First-principles data

r2SCAN meta-GGA predicts that potassium silver zirconium fluoride (KAgZrF6) (P312) (at 10 GPa) has a lattice parameter along the a axis of 6.014 Å, a crystallographic density D_x of 4.538 g/cm³, a ⟨d_NN⟩ of 2.088 Å, a minimum first-shell coordination distance d_min of Ag of 2.370 Å, a maximum distance from Ag to its first-shell neighbors of 2.370 Å and a ΔV/V of -22.24 %.
DFT (PBEsol) predicts that Be2HgZn3Te6 (P3m1) has a CBM effective mass of 0.10 m_0.
r2SCAN meta-GGA predicts that the Mn-Cu-Ga compound MnCuGa (P63/mmc) (+1.6% biaxial strain in the (11-20) plane) has a cell volume per atom of 13.9 Å3/atom.
DD-PBE0 gives francium silver sulfide (FrAg3S2) (C2/m) a calculated E_gap of 3.41 eV.
r2SCAN meta-GGA gives K2LiP (R3m) a CBM effective mass of 0.23 m_0.
HISS predicts that Y2C3N6 (C2/m) has a minimum optical phonon frequency ω_min at the Γ point (imaginary modes negative) of 113.3 1/cm.
DFT (PBEsol) predicts that tungsten vanadium carbide (WV3C4) (P-6m2) has an electron-phonon resistivity at 300 K of 47.5 μΩ-cm.
DFT (PBEsol) gives lead cadmium tin telluride (Pb4CdSnTe6) (P-3m1) an E_form of -0.34 eV per atom.
DFT (PBEsol) gives vanadium carbide (V3C) (Cmcm) a Θ_D (elastic) of 710.1 K.
PBEsol+DMFT predicts that Mo2W2Te5SSe2 (Pm) has a max. long-lived d moment (PM state) of 0.067 μ_B and a largest equal-time local magnetic moment of any d shell of 1.780 μ_B.
HSE06 hybrid DFT predicts that lutetium bismuth oxide (LuBiO4) (C2/c) has a calculated E_gap of 2.27 eV.
SevenNet-l3i5 (machine-learned potential) gives Sc2GeSe (R-3m) a cell volume per atom of 21.1 Å3/atom.
N12 gives the Au-Ag-Sn compound AuAgSn (F-43m) an electronic density of states near the Fermi level (within about 0.2 eV) of 0.374 states/eV per atom and a ⟨v_F⟩ of 10.89 10⁵ m/s.
DFT (PBEsol) gives the W-Nb-Ru-Cu compound WNbRuCu (P2/m) an electronic density of states near the Fermi level (within about 0.2 eV) of 0.683 states/eV per atom, a ⟨v_F⟩ of 4.630 10⁵ m/s, a Hill-averaged shear modulus G_H of 88.52 GPa, an E_Hill of 237.9 GPa, a Drude plasma energy ħω_p averaged over directions of 5.955 eV and a direction-averaged resistivity scaling figure of merit (ρ_0λ) of 8.143 10⁻¹⁶ Ω m².
DFT (PBEsol) gives WKCsO2F4 (Cm) (+3% biaxial strain in the (001) plane) (remark: without LO-TO splitting) a highest phonon wavenumber at q = 0 (without LO–TO splitting) of 869 1/cm.
r2SCAN meta-GGA gives ordered Mo0.25W0.75O3 (Pm) (remark: doubtful) a hole effective mass (harmonic mean over directions) of 1.557 m_0.
DFT (PBEsol) gives BiAg2NaBr4Cl2 (P1) a Hill-averaged shear modulus G_H of 5.68 GPa, an E_Hill of 15.92 GPa, a highest Gamma-point phonon wavenumber of the calculated cell of 211.6 1/cm, an alloy formation enthalpy from the R3 parent compounds NaAg2BiBr6 and NaAg2BiCl6 of 0.570 meV/atom, a Poisson's ratio (Hill) of 0.401 and a longitudinal wave speed c_L in a polycrystal of 2.629 km/s.
DFT-LDA gives the La-Cu-In compound LaCuIn3 (I4mm) a cell volume per atom of 22.4 Å3/atom.
r²SCAN+SOC predicts that titanium niobium nitride (TiNb2N) (P4/nmm) has a cell volume per atom of 14.1 Å3/atom.
PBEsol+DMFT predicts that Na2LiRhH6 (P-3m1) (+0.8% biaxial strain in the (0001) plane) has a max. long-lived d moment (PM state) of 0.000 μ_B and a largest equal-time local magnetic moment of any d shell of 1.039 μ_B.
DFT (PBEsol) gives titanium tantalum silicide (Ti2TaSi6) (C222) a minimum optical phonon frequency ω_min at the Γ point (imaginary modes negative) of 117.5 1/cm, a total EPC strength λ of 0.230 and an electron MFP at 300 K of 15.73 nm.
PBEsol+DMFT predicts that scandium titanium oxide (Sc2TiO) (Cmmm) has a max. long-lived d moment (PM state) of 0.360 μ_B, a largest equal-time local magnetic moment of any d shell of 1.644 μ_B and an effective mass enhancement of 1.261.
HSE06 hybrid DFT predicts that AgCu2Sn2 (P-6m2) (remark: without LO-TO splitting) has a highest phonon wavenumber at q = 0 (without LO–TO splitting) of 195 1/cm.
DFT-LDA predicts that RhSn2 (Fm-3m) has an electronic density of states near the Fermi level (within about 0.2 eV) of 0.404 states/eV per atom and a ⟨v_F⟩ of 8.166 10⁵ m/s.
DD-PBE0 predicts that AlGa2InP2As2 (Cm) has a calculated lowest direct bandgap of 1.452 eV.
HSE06 hybrid DFT gives Rb2PdAgF6 (Fm-3m) a calculated E_gap of 0.00 eV.
r2SCAN meta-GGA predicts that zinc hafnium nitride (ZnHfN2) (P3m1) (+4.5% uniaxial strain along [0001], other dimensions held) has a strain energy of 27.93 meV/atom and a σ_uniaxial (tensile > 0) of 16.10 GPa.
DFT (PBEsol) gives ordered Si0.5Ge0.25Sn0.25 (R3m) (+1.6% biaxial strain in the (0001) plane) a cell volume per atom of 24.5 Å3/atom.
In the lab, SnMnCo2 (Fm-3m) shows a volume of 13.57 Å³/atom (diffraction). HSE12s predicts that Heusler SnMnCo2 (remark: doubtful) has a cell volume per atom of 16.1 Å3/atom.
r2SCAN meta-GGA predicts that ordered Ba2Zn0.75Cd0.25 (C2/m) has a calculated E_gap of 0.00 eV.
Experimentally, unstrained Ga0.25In0.75As (alloy, F-43m) has a band gap of 0.57 eV (13 K, photoluminescence). r2SCAN meta-GGA gives ordered Ga0.25In0.75As (P-3m1) (+1.5% shear strain between [1-100] and [0001]) a calculated E_gap of 0.00 eV.
rSCAN predicts that ordered Sn2.5Si0.5Pb2 (R3m) has an E_form of 0.16 eV per atom.